Simulation summary

Crystal, Space group, System, Method, E_vac − E_VBM [eV], experiment
Cu2SnS3 (copper tin sulfide), Fdd2, "(010) surface plane, 5.7 Å film", r²SCAN+SOC, 5.0, "Cu2SnS3 (Cc): ionisation energy = 5.18 eV (powder, photoemission yield spectroscopy)"